NH4PBr4 in P2_1, no. 4; r²SCAN+D4; average volume per atom 22.4 Å3/atom
Y2Co3Al in P6_3/mmc, no. 194; DFT (r2SCAN); average volume per atom 16.8 Å3/atom
Ni9As in P4/m, no. 83; DFT (PBE); average volume per atom 11.2 Å3/atom
CdTi2S4 in Fd-3m, no. 227; DFT (r2SCAN); average volume per atom 20.5 Å3/atom
Na2Fe3O5 in P-3m1; PBE+U; average volume per atom 11.3 Å3/atom
Li4CaBi2 in R-3m, no. 166; DFT (PBE); average volume per atom 23.4 Å3/atom
Ba7O2(O2)5 in I4mm, no. 107; DFT (r2SCAN); average volume per atom 18.1 Å3/atom
MnBe2 in Fd-3m, no. 227; DFT (r2SCAN); average volume per atom 9.3 Å3/atom
BaTe2 in I4/mcm, no. 140; DFT (PBE); average volume per atom 39.6 Å3/atom
BaSr2BN3 in P4mm, no. 99; r²SCAN+rVV10; average volume per atom 18.4 Å3/atom
Cs5CuO2Se in P4/mmm; r²SCAN+rVV10; average volume per atom 35.2 Å3/atom
LiMn2Cr3O8 in R3m; PBE+U; average volume per atom 10.8 Å3/atom
LiVWO6 in Ama2, no. 40; DFT (PBE); average volume per atom 37.0 Å3/atom
CoUO4 in Imma, no. 74; r²SCAN+U; average volume per atom 12.3 Å3/atom; vs measured: volume 12.23 Å³/atom (diffraction)
Na5TlS4 in P2_12_12, no. 18; DFT (r2SCAN); average volume per atom 24.7 Å3/atom
BaMg(SO4)2 in C2/m, no. 12; DFT (PBE); average volume per atom 14.7 Å3/atom
K2PtBr4 in P4/mmm, no. 123; DFT (r2SCAN); average volume per atom 34.0 Å3/atom
LaNi4Pd in Cmmm; DFT (PBE); average volume per atom 15.3 Å3/atom
K2WBr6 in Fm-3m, no. 225; DFT (PBE); average volume per atom 33.3 Å3/atom
NaRuP in P4/nmm, no. 129, NSP calculation; DFT (r2SCAN); average volume per atom 17.6 Å3/atom
Lu2Cu3In in P63/mmc; DFT (r2SCAN); average volume per atom 17.8 Å3/atom
CrRuIrGe in F-43m, no. 216; DFT (PBE); average volume per atom 13.9 Å3/atom
Ra4AcSbPo4 in I4/mmm, no. 139; r²SCAN+rVV10; average volume per atom 47.0 Å3/atom
MgCl2·H2O in Pnma; r²SCAN+rVV10; average volume per atom 14.9 Å3/atom
Tl3As2Cl9 in P-1, no. 2, NSP calculation; r²SCAN+rVV10; average volume per atom 28.8 Å3/atom
BaBe2Se3 in Cmcm, no. 63; DFT (r2SCAN); average volume per atom 23.1 Å3/atom
BaSiH2 in Pnma, no. 62; DFT (PBEsol); average volume per atom 17.1 Å3/atom
LuTeF in Cmcm, no. 63; r²SCAN+rVV10; average volume per atom 23.1 Å3/atom
YBS3 in Pna21; DFT (PBE); average volume per atom 19.4 Å3/atom
HfMoIr6 in Fm-3m, no. 225; DFT (r2SCAN); average volume per atom 14.8 Å3/atom
Hg3(BO3)2 in R-3c, no. 167; PBE0; average volume per atom 15.1 Å3/atom; vs measured: volume 13.55 Å³/atom (293 K, diffraction)
ZnAl2Se4 in Amm2, no. 38; HSEsol; average volume per atom 23.5 Å3/atom; vs measured: ZnAl2Se4 (I-4): volume 23.58 Å³/atom (diffraction)